Calculated properties

When beta-cristobalite SiO2 (I-42d) is calculated with r2SCAN meta-GGA, the volume is 15.0 Å3/atom. In the lab, SiO2 (P3121) shows a volume of 12.58 Å³/atom (diffraction). We ran HSE06 hybrid DFT on HgZn<sub>5</sub>O<sub>6</sub> (C2/m, No. 12) and found that its volume is 10.6 Å3/atom. We ran DFT (PBEsol) on Sn<sub>2</sub>MgSe<sub>3</sub> (P-3m1, No. 164) and found that its volume is 24.6 Å3/atom. When Ga<sub>3</sub>In<sub>2</sub>P<sub>4</sub>Sb (R3m, No. 160) is calculated with BEEF-vdW, the volume is 25.2 Å3/atom. We ran MEAM (force field) on Pt2Mo-type Ni<sub>2</sub>V (-2.4% (001) biaxial strain) (remark: doubtful: it relaxed to a cell whose proportions differ from the given one's by over 8%) and found that its volume is 11.8 Å3/atom. Experimentally, unstrained Ni2V (Immm) has a volume of 11.57 Å³/atom (diffraction). When TiZrSe<sub>2</sub>S<sub>2</sub> (P2/m, No. 10) is calculated with r2SCAN+D3(BJ), the volume is 22.3 Å3/atom. We ran DFT (PBEsol) on CuCaGeH (P4/nmm, No. 129) and found that its volume is 15.0 Å3/atom. We ran SevenNet-0 (machine-learned potential) on Sc3CoIrSn (I4/mmm) and found that its volume is 18.6 Å3/atom. We ran SevenNet-0 (machine-learned potential) on HfNH (F-43m, No. 216) and found that its volume is 10.4 Å3/atom. We ran HSE06 hybrid DFT on AlGaScN<sub>3</sub> (I4mm, No. 107) (+3% (110) biaxial strain) and found that its volume is 10.1 Å3/atom. When Cd<sub>4</sub>ZnS<sub>2</sub>Se<sub>3</sub> (R3m, No. 160) (+1% (0001) biaxial strain) is calculated with Stillinger-Weber (force field), the volume is 25.8 Å3/atom. We ran DFT-LDA on Sc2InN3 (I4/mmm) (+2.25% biaxial strain in the (001) plane) and found that its volume is 11.7 Å3/atom. When LiNaS (P4/nmm, No. 129) is calculated with PET-OMAD-S (machine-learned potential), the volume is 17.2 Å3/atom. We ran r2SCAN meta-GGA on GaInV<sub>10</sub> (C2/m, No. 12) (-1% (100) biaxial strain) and found that its volume is 13.8 Å3/atom. We ran r2SCAN meta-GGA on α′-Ga<sub>2</sub>S<sub>3</sub> (Cc, No. 9) and found that its volume is 22.0 Å3/atom. Measurements on it find a volume of 21.34 Å³/atom (294 K, diffraction). We ran MACE-MPA-0 (machine-learned potential) on TiSi<sub>2</sub>S<sub>6</sub> (P-31m, No. 162) and found that its volume is 17.6 Å3/atom.